First-principles data

1. half-Heusler LiAuSb: r2SCAN optical transmission window width above the lowest-energy plasmon 0.00 eV, width of the photon-energy range with indefinite permittivity 0.00 eV, chroma in the L*a*b* color space 56, lightness index L* 77, a* (CIE 1976 L*a*b*) 11, CIE 1976 colour parameter b* 55
2. Hf2CBi (P63/mmc): r2SCAN lowest principal value of ρe-ph at room temperature from the r2SCAN functional 14.57 μΩ-cm
3. 1T-PdSe2: LDA ρ_calc 7.83 g cm⁻³, DOS at EF 0.42 per eV per atom; vs expt.: PdSe2 (distorted pyrite-type orthorhombic, Pbca): density 6.77 g/cm³
4. Tl5Se2Cl (I4/mcm): r2SCAN+rVV10 E_f -0.63 eV per atom; vs expt.: Tl5Se2Cl (phase not stated): formation enthalpy -421.6 kJ/mol (298 K, EMF)
5. Sr3SnS4 (R3m): r2SCAN+rVV10 ρ_calc 3.92 g cm⁻³, energy relative to the most stable decomposition products 6 meV per atom, cohesive energy (E_coh) 4.70 eV per atom
6. Hg3GeF6 (R-3): rev-vdW-DF2 ρ_calc 7.56 g cm⁻³, energy relative to the most stable decomposition products -93 meV per atom
7. AlPS4 (P-42m): optB86b-vdW magnetic moment per atom 0.00 μB/atom
8. LiAg (I41/amd): optB86b-vdW magnetic moment per atom 0.00 μB/atom
9. Sn4Sb4Te3 (R-3m), NM calculation: r2SCAN+rVV10 ρ_calc 6.77 g cm⁻³, cohesive energy (E_coh) 3.06 eV per atom, DOS at EF 0.488 per eV per atom
10. LiCuF2 (R-3m): an independent-particle absorption spectrum (r2SCAN+rVV10, shifted to HSE06's gap) ε∞ (IPA) 3.48, Vd 16.6, polarization-dependent absorption edge shift 0.14 eV, computed blueshift of the optical absorption onset from the electronic band gap 1.10 eV
11. CaPtH6 (F-43m): DD-RSH-CAM with spin-orbit coupling computed bandgap difference (lowest direct − fundamental, DD-RSH-CAM) 0.69 eV
12. Li2BaGeO4 (P3121): r2SCAN magnetic moment per atom 0.00 μB/atom
13. NaLi3I4 (Pmn21): r2SCAN magnetic moment per atom 0.00 μB/atom
14. Ac3Ga (Cmcm): PBE E_f -0.21 eV per atom
15. K2RuSnH6 (Fm-3m): r2SCAN electron effective mass m* 0.30 m0
16. Cs2Tl2V2O7 (P-3m1): r2SCAN hole effective mass in the heaviest direction 1.66 m0, separation ΔE between the top valence band and the next lower band at the hole band edge 0.76 eV, closest approach in energy of the next band to the lowest conduction band in the vicinity of the CBM 0.00 eV, smallest energy separation to the next band among states near the valence band maximum 0.67 eV
17. Sr3TlAs3 (Cm): r2SCAN E_f -1.03 eV per atom
18. ilmenite TiSnO3: optB86b-vdW ρ_calc 4.62 g cm⁻³, energy relative to the most stable decomposition products 7 meV per atom
19. Hf2AuC (P63/mmc): r2SCAN ρ_calc 14.35 g cm⁻³, cohesive energy (E_coh) 6.72 eV per atom, DOS at EF 0.744 per eV per atom
20. NaLiW2N2F8 (P1): r2SCAN E_f -2.43 eV per atom
21. Mo2CoP3 (P63/mmc): r2SCAN maximum zone-center phonon frequency without the nonanalytic correction 414 cm⁻¹, lowest optical phonon frequency 91 cm⁻¹, RMS phonon frequency 284 cm⁻¹
22. CaZrN2 (R-3m): r2SCAN bulk modulus B 175 GPa
23. NaTiON (Pmmn): r2SCAN mean atomic volume 12.8 Å³/atom
24. LiZnPS4 (I-4), start: HSE06: G0W0@HSE06 with spin-orbit coupling computed VBM–CBM gap 4.84 eV; vs expt.: band gap 3.38 eV (powder, optical gap)
25. Y2AsTe3 (P-4m2): isotropic Eliashberg theory in PBEsol superconducting critical temperature Tc from the isotropic Eliashberg equations 0.0 K
26. NaMgBi (Cmc21): r2SCAN+rVV10, an upper bound E_nonpolar − E_polar -1.3 meV per atom
27. K3Re2P4 (Cm): r2SCAN+rVV10 mean atomic volume 28.6 Å³/atom
28. ThP2 (Pnma): r2SCAN E_f -1.24 eV per atom
29. CaN2 (I4/mmm): PBEsol mean atomic volume 12.4 Å³/atom
30. Li2CaTiO4 (I-42m): PBE mean atomic volume 11.6 Å³/atom
31. Li2MgSiS4 (Pc): r2SCAN E_f -1.34 eV per atom
32. KCe(BO3)(TeO3) (R3): r2SCAN+rVV10 ρ_calc 4.40 g cm⁻³, energy relative to the most stable decomposition products 113 meV per atom, cohesive energy (E_coh) 5.50 eV per atom